In the lab, BN (hexagonal (layered), P63/mmc) shows a smallest direct gap of 6.42 eV (film, 300 K, photocurrent excitation spectroscopy). At the HSE06@PBE level, w-boron nitride (under biaxial strain of -1.6% in the (11-20) plane) shows a computed smallest direct gap of 9.919 eV.

According to PBE0@PBE, trigonal C₅Si₄Sn (space group P3m1) has a computed smallest direct gap of 3.880 eV.

At the HSE06@PBE level, monoclinic S₃Se₃Sn₈Te₂ (space group Pm) shows a computed smallest direct gap of 0.921 eV.

According to HSE06@PBE, orthorhombic AlIn₄N₈Y₃ (space group C222) has a computed smallest direct gap of 1.785 eV.

At the r²SCAN level, monoclinic GeSi₃Sn₃ (space group Cm) (+1.5% shear deformation between [001] and [010]) (remark: doubtful: the gap is so narrow that the bands may be crossed or inverted) shows a computed smallest direct gap of 0.337 eV.

At the HSE06@PBE level, perovskite potassium magnesium trifluoride shows a computed smallest direct gap of 9.832 eV.

According to HSE, S (space group P3221) (-3% uniaxial strain along [1-100]) has a computed smallest direct gap of 3.128 eV.

Measurements on unstrained SnO2 (tetragonal, P42/mnm) find a band gap of 3.6 eV. According to GGA-PBEsol, rutile stannic oxide (space group P4₂/mnm) (under biaxial strain of +1.2% in the (110) plane) has a computed smallest direct gap of 0.687 eV.

Experimentally, AlGaO3 (alloy, R-3c) has a band gap of 6.45 eV (film, XPS energy-loss onset). At the GW (G₀W₀@PBE) level, AlGaO3 (space group R3c) (+2% biaxial strain in the (11-20) plane) shows a computed smallest direct gap of 5.841 eV.

Experimentally, MoTe2 (P63/mmc) at ambient pressure has a smallest direct gap of 1.06 eV (spectroscopic ellipsometry). At the rev-vdW-DF2 level, 2H-molybdenum ditelluride (under 1.5 GPa pressure) shows a computed smallest direct gap of 1.054 eV.

In experiments on unstrained PbS0.5Se0.5 (alloy, Fm-3m), the band gap is 0.33 eV (300 K). At the r²SCAN level, monoclinic Pb₂SSe (space group C2/m) (under biaxial strain of +1% in the (001) plane) shows a computed smallest direct gap of 0.732 eV.

According to HSE, a 2D form of As₂Se₄Sn (remark: doubtful: the step to a band edge, which was taken from another method's bands, may not hold here) has a computed smallest direct gap of 0.406 eV.